Q: What does r2SCAN meta-GGA give for ordered Cd0.8Hg0.2S (Imm2)?
A: The E_f is -0.70 eV per atom.

Task: estimate the vdW-DF result for ZrTiS2Se2 (P-3m1).
Answer: mean atomic volume 24.9 Å³/atom

Task: estimate the DFT (PBE) result for CsPbCl2Br perovskite (P4/mmm).
Answer: mh* (harmonic average over directions) 0.210 mₑ, isotropic shear modulus μ (Hill approximation) 8.86 GPa, modulus of elasticity (Hill average) 23.26 GPa, elastic stiffness c11 48.34 GPa and elastic stiffness c12 8.41 GPa

Q: What does PET-OMAD-S+D3(BJ) (machine-learned potential) give for NaAgTa2O6 (R3) (under 2 GPa)?
A: The mean atomic volume is 11.6 Å³/atom.

Q: What does SevenNet-l3i5 (machine-learned potential) give for MnFePt6 (P4/mmm)?
A: The isotropic shear modulus μ (Hill approximation) is 89.92 GPa, the modulus of elasticity (Hill average) is 236.2 GPa, the elastic stiffness c11 is 387.2 GPa, the elastic stiffness c12 is 97.07 GPa, the elastic stiffness c13 is 161.4 GPa and the elastic stiffness c33 is 288.8 GPa.

Q: What does PET-OMAD-S (machine-learned potential) give for GaVC2 (Cm) (+4.5% equibiaxial strain in (001), other strain components zero)?
A: The energy relative to the unstrained structure is 52.31 meV atom⁻¹ and the half-trace of the in-plane stress tensor (compression negative) is 14.35 GPa.

Q: What does DFT (PBE) give for Pt2Pd3RuSi3 (Pm) (under uniaxial strain of -1.5% in the [100] direction)?
A: The calculated bandgap energy is 0.00 eV.

Q: What does PW91 give for SnC (Fm-3m)?
A: The density of states within about 0.2 eV of the Fermi energy is 0.500 states/eV per atom and the average vF is 6.752 10⁵ m/s.

Q: What does optB88-vdW give for TiMoS4 (Pm) (on the lattice of WMoS4)?
A: The density of states within about 0.2 eV of the Fermi energy is 0.567 states/eV per atom.

Q: What does SCAN give for MoTaN2 (P-6m2)?
A: The density of states within about 0.2 eV of the Fermi energy is 0.533 states/eV per atom and the average vF is 3.594 10⁵ m/s.

Task: estimate the PBEsol+D3 result for InAlN2 (P3m1) (-1% biaxial strain in the (0001) plane).
Answer: calculated Eg^dir 0.285 eV
When Al0.5In0.5N (alloy, wurtzite, P63mc) is measured, the optical gap is 2.56 eV (film, sputtered on sapphire, degenerate n-type 10^20-10^21 cm-3, Burstein-Moss shifted).

Q: What does PET-OMat-S (machine-learned potential) give for VFePt3Ni3 (P-4m2) (remark: without LO-TO splitting)?
A: The ω_max(Γ) is 240 1/cm.

Task: estimate the PET-OMat-S (machine-learned potential) result for Mg2AlNbS6 (R3).
Answer: mean atomic volume 20.5 Å³/atom

Q: What does MACE-MPA-0 (machine-learned potential) give for In4Al2Sb2PN3 (Pm) (remark: without LO-TO splitting)?
A: The ω_max(Γ) is 615 1/cm.

Q: What does DFT (PBE) give for In2NP (R3m)?
A: The mean atomic volume is 21.0 Å³/atom.

Task: estimate the DFT-LDA result for LiSrP (P-62m).
Answer: E_f -1.03 eV per atom

Task: estimate the TASK result for CaHgSnSe3 (P-6).
Answer: mh* (harmonic average over directions) 0.919 mₑ

Q: What does DFT (PBE) give for In4Al2P3Sb3 (Cm) (uniaxially strained by +3.6% along [100], zero transverse strain)?
A: The energy relative to the unstrained structure is 9.714 meV atom⁻¹ and the σ (uniaxial, tension positive) is 2.926 GPa.

Task: estimate the r2SCAN meta-GGA result for CrCo3Si4 (R3).
Answer: density of states within about 0.2 eV of the Fermi energy 0.407 states/eV per atom, DOS spin polarization near EF -40.42 % and largest atomic spin magnetic moment 1.072 μ_B

Task: estimate the DFT (PBE) result for Cd2SeS (Pmn21) (+1.5% biaxial strain in the (001) plane).
Answer: a 4.352 angstrom, b 8.718 angstrom, c lattice constant 5.928 angstrom, theoretical density 4.959 g/cc, nearest-neighbor distance averaged over all atoms 2.604 angstrom and d_min(Se–first shell) 2.677 angstrom

Task: estimate the HSE06@PBE result for cubic ZrO2 (Fm-3m).
Answer: calculated Eg^dir 5.708 eV
In the lab, ZrO2 (monoclinic, P21/c) shows a smallest direct gap of 5.3 eV (electron energy loss spectroscopy).

Q: What does HSE06@PBE give for AsSbSTe2 (R3m) (remark: doubtful: the step to a band edge, which was taken from another method's bands, may not hold here)?
A: The calculated Eg^dir is 0.390 eV.

Q: What does PBE+D4 give for BaInO2I (Cmcm)?
A: The average electron effective mass is 0.36 mₑ.

Q: What does PET-OMat-S (machine-learned potential) give for Pt2PdNiSi4 (Pm) (-1% biaxial strain in the (010) plane)?
A: The mean atomic volume is 14.4 Å³/atom.

Q: What does DFT (PBE) give for Y2GaScN4 (P3m1) (under 3 GPa)?
A: The calculated bandgap energy is 0.94 eV.

Task: estimate the DFT (PBEsol) result for T′-La2CuO4 (I4/mmm).
Answer: mean atomic volume 14.0 Å³/atom
In experiments on La2CuO4 (Cmce), the volume is 13.58 Å³/atom (diffraction).

Q: What does PET-OMat-S (machine-learned potential) give for Ba3Sr3Sn2S2 (P-4m2)?
A: The E_f is -1.03 eV per atom.

Q: What does MS2 give for hexagonal La2O3 (P-3m1) (remark: without LO-TO splitting)?
A: The ω_max(Γ) is 440 1/cm.
In the lab, it shows a highest zone-centre phonon of 408 cm⁻¹ (single crystal, Raman spectroscopy).

Q: What does DFT (PBEsol) give for zinc-blende InP (F-43m) (+2% biaxial strain in the (001) plane)?
A: The calculated bandgap energy is 0.15 eV.
As measured, unstrained InP (cubic (-43m), F-43m) has a band gap of 1.35 eV.

Q: What does DFT-LDA give for TiMoCN (Cm)?
A: The density of states within about 0.4 eV of the Fermi energy is 0.389 states/eV per atom.

Task: estimate the DFT (PBEsol) result for MoWO5 (Amm2).
Answer: E_f -2.09 eV per atom

Task: estimate the GFN1-xTB (tight binding) result for a 2D sheet of ordered WSe1.5S0.5 (uniaxial ε = +1% along the shortest lattice translation).
Answer: average electron effective mass 0.44 mₑ